Simulation summary

RaBr2 in Fm-3m
functional: r2SCAN+rVV10
average volume per atom: 40.2 A^3/atom

MgK2Br4 in Cmmm
functional: r2SCAN+rVV10
average volume per atom: 36.1 A^3/atom

Ga5Zn3Sr4 in P-6m2
functional: r²SCAN
average volume per atom: 25.4 A^3/atom

Ag2KBr3 in P-4m2
functional: r2SCAN+rVV10
average volume per atom: 29.4 A^3/atom

Fe2Mn3Se6 in P-3m1
functional: r²SCAN
average volume per atom: 22.2 A^3/atom

3R-ZrCl2 in R3m
functional: r2SCAN+D4
average volume per atom: 21.9 A^3/atom
measured: volume 21.33 Å³/atom (diffraction)

MnRa2Cl6 in P-3m1
functional: r2SCAN+U
average volume per atom: 26.8 A^3/atom

Ti2Hf6P in P-62m, spin polarisation off
functional: r²SCAN
average volume per atom: 19.9 A^3/atom

BiLi5S4 in P2/c
functional: r2SCAN+rVV10
average volume per atom: 17.9 A^3/atom

PdRb2C2 in P-3m1
functional: GGA-PBE
average volume per atom: 27.4 A^3/atom
measured: volume 26.30 Å³/atom (diffraction)

Li4K2Te3 in I4/mmm
functional: r²SCAN
average volume per atom: 27.7 A^3/atom

TiCs2F6 in P-3m1
functional: r2SCAN+rVV10
average volume per atom: 17.8 A^3/atom
measured: volume 18.59 Å³/atom (295 K, diffraction)